First-principles data

Calculations on FrK5I6 in C2/m with DFT-HSE06 yield a calculated minimum direct band gap of 4.84 eV, a calculated band gap in the presence of spin-orbit coupling of 4.50 eV and a calculated SOC-corrected minimum direct gap of 4.50 eV. With DFT-HSE06, we obtain for orthorhombic K2ZrTeS2 in #63 a calculated minimum direct band gap of 1.68 eV, a calculated band gap in the presence of spin-orbit coupling of 1.64 eV and a calculated SOC-corrected minimum direct gap of 1.64 eV. Calculations on monoclinic Zn2ScAsO6 in #15 with DFT-HSE06 yield a calculated minimum direct band gap of 4.19 eV and a calculated band gap in the presence of spin-orbit coupling of 4.19 eV. With DFT-HSE06, we obtain for BaSr3Pb2 in Pmc21 a calculated minimum direct band gap of 0.39 eV, a calculated band gap in the presence of spin-orbit coupling of 0.18 eV and a calculated SOC-corrected minimum direct gap of 0.18 eV. With DFT-r2SCAN, we obtain for cubic BaU2N4 in #227 a calculated minimum direct band gap of 0.59 eV and a calculated band gap in the presence of spin-orbit coupling of 0.44 eV. Calculations on Ba2HfF8 in Pnma with DFT-HSE06 yield a calculated minimum direct band gap of 9.25 eV, a calculated band gap in the presence of spin-orbit coupling of 9.22 eV and a calculated SOC-corrected minimum direct gap of 9.22 eV. With DFT-HSE06, we obtain for monoclinic Cs2NpBr8 in #12 a calculated minimum direct band gap of 2.74 eV. Calculations on triclinic C15H11NO4 in #2 with DFT-HSE06 yield a calculated minimum direct band gap of 3.68 eV and a calculated band gap in the presence of spin-orbit coupling of 3.68 eV. Calculations on orthorhombic RbCe2CuS4 in #63 with r2SCAN+rVV10 yield a calculated minimum direct band gap of 0.32 eV. In the lab, KNiF3 (Pm-3m) shows a band gap of 6.2 eV (cubic perovskite, approximate value). Calculations on perovskite KNiF3 in Pm-3m with DFT-HSE06 yield a calculated minimum direct band gap of 6.20 eV. With r2SCAN+rVV10, we obtain for rhombohedral HgUBr3 in #148 a calculated minimum direct band gap of 1.27 eV and a calculated band gap in the presence of spin-orbit coupling of 1.11 eV. Experiment gives AgGaSiSe4 (orthorhombic) a band gap of 2.42 eV (100 K). Calculations on tetragonal AgGaSiSe4 in #82 with DFT-HSE06 yield a calculated minimum direct band gap of 2.92 eV and a calculated band gap in the presence of spin-orbit coupling of 2.78 eV. Calculations on monoclinic Pr2SbO5F in #14 with DFT-HSE06 (remark: 4f levels left out) yield a calculated minimum direct band gap of 5.66 eV, a calculated band gap in the presence of spin-orbit coupling of 5.59 eV and a calculated SOC-corrected minimum direct gap of 5.66 eV. Calculations on C6H5IO in P212121 with DFT-HSE06 yield a calculated minimum direct band gap of 4.61 eV, a calculated band gap in the presence of spin-orbit coupling of 4.43 eV and a calculated SOC-corrected minimum direct gap of 4.55 eV. Calculations on Al9CrO12(BO3)2 in P1 with DFT-HSE06 yield a calculated minimum direct band gap of 5.60 eV. As measured, RbPb2Br5 (I4/mcm) has an optical gap of 3.47 eV (polarized optical absorption edge) and an optical gap of 3.36 eV (tetragonal (NH4)Pb2Br5 type, powder, 300 K, diffuse reflectance UV-Vis). Calculations on tetragonal RbPb2Br5 in #140 with DFT-HSE06 yield a calculated minimum direct band gap of 3.96 eV, a calculated band gap in the presence of spin-orbit coupling of 3.22 eV and a calculated SOC-corrected minimum direct gap of 3.34 eV.